At the HSE06 level, Zn_Ge in post-perovskite MgGeO3 (1 of 6 replaced) shows a calculated width of the largest electronic gap close to EF of 2.985 eV, a calculated energy gap between occupied and unoccupied states of 0.506 eV, a total magnetic moment per cell of 2 Bohr magnetons and a maximum atom-resolved spin moment of 0.401 Bohr magnetons. Experiment gives undoped MgGeO3 (Pbca) an optical gap of 5.68 eV (polycrystal, 295 K, diffuse reflectance).
At the LDA level, monoclinic Au2Ag8Zn (space group C2/m, monoclinic) (remark: doubtful: it includes the strain energy of another functional's geometry) shows an E_form of -0.02 eV atom⁻¹.
According to PET-OMat-S (machine-learned potential), orthorhombic ZrNbFe2Co2 (space group Imm2, orthorhombic) has a volume of 13.5 A^3/atom.
At the GGA-PBEsol level, a neutral Pd vacancy (site 3 of 3) in La2Pd4CuGa3 (space group P-4m2) (30-atom cell) shows an average DOS within approximately ±0.4 eV of the Fermi level of 0.650 states/eV per atom.
According to HSE06, the (110) surface of Mg5Ag4Zn (space group P4/mmm) (9.4 Å film) (remark: doubtful) has an E_vac − EF of 4.00 eV.
According to GGA-PBEsol, the (101) surface plane of tetragonal Sc4HfCu5 (space group P4/mmm, tetragonal) (film thickness 9.4 Å) has an E_vac − EF of 3.73 eV.
According to HSE06, orthorhombic Sn3SiO8 (space group Immm, orthorhombic) (remark: doubtful: it includes the strain energy of another functional's geometry) has an E_form of -1.90 eV atom⁻¹.
According to HSE06, the (100) surface plane of tetragonal GaAl2BN4 (space group I-4, tetragonal) (film thickness 4.2 Å) has a calculated bandgap of 2.62 eV.
At the MACE-MPA-0 (machine-learned potential) level, B8C4SeS3 (space group C2) shows a bulk modulus K of 199 GPa.
At the r²SCAN level, the (110) surface of ScPtSn (space group F-43m) (9.0 Å film) shows an average DOS within approximately ±0.2 eV of the Fermi level of 0.668 states/eV per atom.
At the rev-vdW-DF2 level, Ni_Ir in trigonal IrAg2CuAl4 (space group P3m1, trigonal) (1 of 4 replaced) shows an average DOS within approximately ±0.4 eV of the Fermi level of 0.236 states/eV per atom.
According to r²SCAN, the (11-20) surface of BaPdInGa (space group R3m) (4.5 Å film) has an ionization energy of 3.35 eV.